First-principles data

Q: What does DFT-HSE06 give for TiNb5W2Al4 in I4mm (+2.4% shear strain between [110] and [001])?
A: The N(E) within ~0.4 eV of E$_F$ is 0.525 states/eV per atom, the energy relative to the unstrained structure is 2.040 meV per atom and the τ is 1.744 GPa.

Task: estimate the OFR2 result for SnMo$_3$S$_7$Te in P3m1 (uniaxial strain ε = +0.5% along [1$\bar{1}$00]).
Answer: N(E) within ~0.4 eV of E$_F$ 0.090 states/eV per atom

Task: estimate the DFT-HSE06 result for In$_2$B$_5$N$_6$P in R3m.
Answer: N(E) within ~0.4 eV of E$_F$ 0.089 states/eV per atom

Q: What does WC give for L12 Ni$_3$Pt?
A: The N(E) within ~0.4 eV of E$_F$ is 1.550 states/eV per atom, the spin polarisation of the electronic states near the Fermi level is -48.86 % and the max. atomic spin moment m$_s$ is 0.689 μ_B.

Q: What does HSE03 give for Ti5VCN5 in P3m1?
A: The N(E) within ~0.4 eV of E$_F$ is 0.343 states/eV per atom.

Q: What does DFT-r2SCAN give for Fe4AsP in Imma (remark: not the ground state)?
A: The N(E) within ~0.4 eV of E$_F$ is 0.688 states/eV per atom, the spin polarisation of the electronic states near the Fermi level is -41.75 % and the max. atomic spin moment m$_s$ is 2.941 μ_B.

Task: estimate the DFT-PBEsol result for Pt$_4$RuFe in Cmmm.
Answer: N(E) within ~0.4 eV of E$_F$ 0.987 states/eV per atom, spin polarisation of the electronic states near the Fermi level 4.81 %, highest zone-center phonon frequency of the computed cell 250.0 cm^-1, max. atomic spin moment m$_s$ 2.988 μ_B and E$_{mix}$ (ref. RuPt$_2$ and FePt$_2$, both I4/mmm) 8.436 meV per atom

Q: What does optB88-vdW give for Ir$_3$V in Pm$\bar{3}$m?
A: The N(E) within ~0.4 eV of E$_F$ is 0.676 states/eV per atom.

Task: estimate the r2SCAN+D3(BJ) result for Zr3TiP2Se4 in Pm.
Answer: N(E) within ~0.4 eV of E$_F$ 0.347 states/eV per atom, highest zone-center phonon frequency of the computed cell 384.6 cm^-1 and E$_{mix}$ (ref. Ti$_2$PSe$_2$ and Zr$_2$PSe$_2$, both R$\bar{3}$m) 15.95 meV per atom

Task: estimate the DFT-PBEsol result for Cd3HgSn4S4 in Cm (+2% uniaxial strain along [001]).
Answer: N(E) within ~0.4 eV of E$_F$ 0.236 states/eV per atom, energy relative to the unstrained structure 1.092 meV per atom and uniaxial tensile stress (negative in compression) 0.658 GPa

Q: What does DFT-PBEsol give for VZr$_2$HfN$_2$ in Amm2?
A: The N(E) within ~0.4 eV of E$_F$ is 0.576 states/eV per atom and the highest zone-center phonon frequency of the computed cell is 574.1 cm^-1.

Q: What does DFT-PBEsol give for B2 AlPt in Pm$\bar{3}$m?
A: The N(E) within ~0.4 eV of E$_F$ is 0.336 states/eV per atom.

Q: What does r2SCAN+rVV10 give for ordered ZrPtSe$_{3.5}$Te$_{0.5}$ in P3m1?
A: The N(E) within ~0.4 eV of E$_F$ is 0.186 states/eV per atom.

Task: estimate the r2SCAN+D3(BJ) result for ordered SnS$_{0.25}$Se$_{1.75}$ in P3m1 (in the Pt$_4$SSe$_7$ lattice).
Answer: N(E) within ~0.4 eV of E$_F$ 0.098 states/eV per atom

Q: What does optB86b-vdW give for Zn$_6$NbZrY$_4$ in C2/m?
A: The N(E) within ~0.4 eV of E$_F$ is 0.885 states/eV per atom.

Task: estimate the N12 result for SnCu$_5$ in C2/m.
Answer: N(E) within ~0.4 eV of E$_F$ 0.275 states/eV per atom

Task: estimate the HSE06+D3(BJ) result for HfTe$_3$ in P2$_1$/m.
Answer: N(E) within ~0.4 eV of E$_F$ 0.190 states/eV per atom

Q: What does DFT-r2SCAN give for Cu$_2$V$_3$ in I4/mmm?
A: The N(E) within ~0.4 eV of E$_F$ is 0.722 states/eV per atom and the highest zone-center phonon frequency of the computed cell is 317.5 cm^-1.

Task: estimate the DFT (LDA) result for ZrTaN$_2$ in P$\bar{6}$2m.
Answer: N(E) within ~0.4 eV of E$_F$ 0.483 states/eV per atom

Q: What does DFT (LDA) give for In$_2$TeN in P4/mmm?
A: The N(E) within ~0.4 eV of E$_F$ is 0.302 states/eV per atom.

Task: estimate the DFT-HSE06 result for TiHf$_2$N$_2$ in C2/m.
Answer: N(E) within ~0.4 eV of E$_F$ 0.324 states/eV per atom

Task: estimate the rev-vdW-DF2 result for VFeO$_4$ in F222.
Answer: N(E) within ~0.4 eV of E$_F$ 0.278 states/eV per atom and max. atomic spin moment m$_s$ 3.438 μ_B
Experimentally, VFeO4 (P-1) has an ordered moment of 4.51 μB (for Fe, the largest of three sites, along the ellipse's major axis, at 2 K, by neutron diffraction).

Q: What does DFT-HSE06 give for In$_5$NAs$_4$ in Imm2?
A: The N(E) within ~0.4 eV of E$_F$ is 0.028 states/eV per atom.

Task: estimate the HSEsol result for AuOs$_2$Sc$_3$ in P4/mmm.
Answer: N(E) within ~0.4 eV of E$_F$ 0.301 states/eV per atom